Calculated properties

LDA gives ZnSiN₂ [R3m] (+2.4% biaxial strain in the (0001) plane) a theoretical energy gap of 0.6 eV.
In experiments on InMnNi2 (Fm-3m), the ordered moment is 3.7 μB (for Mn, 15 K, XMCD). PBEsol predicts that InMnNi₂ [P4/mmm] has a DOS near EF (about ±0.4 eV) of 0.719 states/eV per atom, a DOS spin polarization near EF of -19.32 % and a maximum spin magnetic moment on a single atom of 3.407 μ_B.
mBJ gives LuBe₂N₂Cl [P6̄m2] a me* of 1.11 m_0.
PBEsol predicts that NbAlSr₂O₆ [P4/mmm] (+0.75% uniaxial strain along [100]) has an energy relative to the unstrained structure of 0.596 meV/atom and an axial stress under uniaxial loading (tensile positive) of 2.242 GPa.
In experiments on unstrained TiPbO3 (tetragonal perovskite, P4mm), a = 3.903, c = 4.154 Å (293 K). PBEsol gives tetragonal TiPbO₃ [P4mm] (+2% biaxial strain in the (110) plane) (remark: doubtful) a c-axis length of 4.344 Å.
r2SCAN predicts that TiSnPb₂O₆ [P4mm] has a theoretical minimum direct energy gap of 2.407 eV.
Experiment gives unstrained Ga2CoMn (Fm-3m) a volume of 12.47 Å³/atom (diffraction). PBEsol gives Ga₂CoMn [I4/mmm] (-0.75% uniaxial strain along [001]) a mean atomic volume of 12 A^3/atom.
GFN1-xTB (tight binding) gives fluorite-type CoSi2 [Fm-3m] (+4.5% shear strain between [001] and [110]) an energy relative to the unstrained structure of 4.934 meV/atom and a tangential stress of 2.475 GPa.
In experiments on Te (P3121), the volume is 34.00 Å³/atom (diffraction). PBE+SOC predicts that trigonal Te [P3₁21] has a mean atomic volume of 35 A^3/atom.
PBEsol predicts that ZrTi3Ge4Si4 [C2] has a formation enthalpy of -0.6 eV/atom.
r2SCANh gives Ge₂N₂O [Cmc2₁] a theoretical minimum direct energy gap of 4.346 eV.
PBEsol predicts that CuNiY₂Mg [Cmmm] has a theoretical energy gap of 0.0 eV.
Experiment gives unstrained Ag2O (Pn-3m) a band gap of 1.2 eV (approximate value). HSE06 predicts that cuprite-type Ag₂O (-0.5% biaxial strain in the (001) plane) has a theoretical minimum direct energy gap of 1.225 eV.
SevenNet-0 (machine-learned potential) gives Sr2PbSnO6 [P4/mmm] a formation enthalpy of -1.9 eV/atom.
MACE-MPA-0 (machine-learned potential) predicts that InBAsSb [Pmm2] has a mean atomic volume of 23 A^3/atom.
r2SCAN gives NaHTeO4 [P21/c] (remark: doubtful) a direction-averaged hole mass mh (harmonic mean) of 4.829 m_0.
PBE predicts that clinopyroxene MgGeO₃ [C2/c] (at 3 GPa) has a direction-averaged hole mass mh (harmonic mean) of 2.076 m_0.
rigid-ion Morse (force field) predicts that ZnMg₄O₅ [R3̄m] (+3% biaxial strain in the (10-10) plane) has a mean atomic volume of 10 A^3/atom.
HSE06@PBE gives Mo₃WTe₈ [Pmm2] a theoretical energy gap of 1.1 eV.
PET-MAD-S 1.6 (machine-learned potential) predicts that TaSi₄C₅ [R3m] (remark: without LO-TO splitting) has a highest optical phonon frequency at Γ of 874 cm^-1.
RPBE predicts that Li6SbBi [R-3m] (+1% biaxial strain in the (0001) plane) has a me* of 0.34 m_0.
HSE06 predicts that TaAlO₄ [P4̄m2] has a theoretical minimum direct energy gap of 4.620 eV.
PBEsol predicts that hcp Tc has a DOS near EF (about ±0.2 eV) of 1.021 states/eV per atom, an average vF of 5.323 10⁵ m/s, an isotropically averaged Drude plasma energy of 8.329 eV, a Drude plasma frequency for light polarized in the basal plane of 7.731 eV, an intraband plasma frequency ωp (E ∥ c) of 9.412 eV and a bulk resistivity × MFP, directional mean of 4.785 10⁻¹⁶ Ω m².
As measured, Cu (Fm-3m) has a C44 of 75.4 GPa (fcc). PBEsol predicts that Cu [Fm3̄m] has an elastic stiffness c44 of 92.08 GPa.